Simulation summary

GGA-PBEsol run on tetragonal BaTiO3 in P4mm, -1% biaxial strain in the (001) plane finished: strain perpendicular to the (001) plane = 1.461 %
GGA-PBE run on LiBSiO4 in I-4, on the lattice of LiBGeO4 finished: calculated bandgap energy = 6.1 eV
GGA-PBE run on Zn2SSe in P3m1, +2% biaxial strain in the (0001) plane finished: strain perpendicular to the (0001) plane = -1.127 %
PET-OMat-S (machine-learned potential) run on CaCu5-type LaCo5 in P6/mmm, +2.4% biaxial strain in the (11-20) plane, other dimensions held finished: energy difference ΔE with respect to the unstrained lattice = 11.29 meV atom⁻¹, mean in-plane stress (negative in compression) = 4.934 GPa
DFT-LDA run on LiTaO3 (lithium metatantalate) in No. 15 finished: calculated direct gap Eg,dir = 4.121 eV; vs experimental value: LiTaO3 (R3c): smallest direct gap = 4.9 eV (298 K)
GGA-PBEsol run on Ba2SrSi6N2O12 in P3, at 6 GPa finished: V/N = 12 Å3/atom
HSE03 run on elpasolite (dipotassium sodium aluminum hexafluoride) finished: calculated bandgap energy = 9.1 eV
PBEsol+D3 run on LiGaSe2 (lithium gallium diselenide) in No. 122 finished: electron effective mass m* = 0.23 mₑ
GGA-PBE run on Al5GaInAs7 in No. 8, -1% uniaxial strain along [010] finished: electron effective mass m* = 0.08 mₑ
PBE+U run on CsMn2F6 in Fd-3m finished: maximum local spin moment = 4.360 μ_B
PET-MAD-S 1.6 (machine-learned potential) run on perovskite-type RbNbO3 in Amm2 finished: V/N = 14 Å3/atom; vs experimental value: volume = 13.63 Å³/atom (300 K, diffraction)
GGA-PBEsol run on BiScSr2O6 in No. 123 finished: mass per unit volume = 6.210 g/cm³, average nearest-neighbour interatomic distance = 2.187 Å, lattice parameter a = 4.132 Å, c-axis lattice parameter = 8.227 Å, average of the 6 shortest interatomic distances from the Bi site = 2.054 Å
LAK run on ordered In0.5Al0.5N in No. 33 (remark: doubtful: it includes the strain energy of another functional's geometry) finished: formation energy from the elements = -0.9 eV atom⁻¹
DFT-LDA run on Mo3TaSe8 in No. 187 (remark: doubtful) finished: average DOS within approximately ±0.4 eV of the Fermi level = 0.203 states/eV per atom
vdW-DF-cx run on CsCl-type MoTa finished: calculated bandgap energy = 0.0 eV
PET-OMat-S (machine-learned potential) run on CdZnS2 in P3m1, -2.4% biaxial strain in the (10-10) plane finished: energy difference ΔE with respect to the unstrained lattice = 8.446 meV atom⁻¹, mean in-plane stress (negative in compression) = -2.441 GPa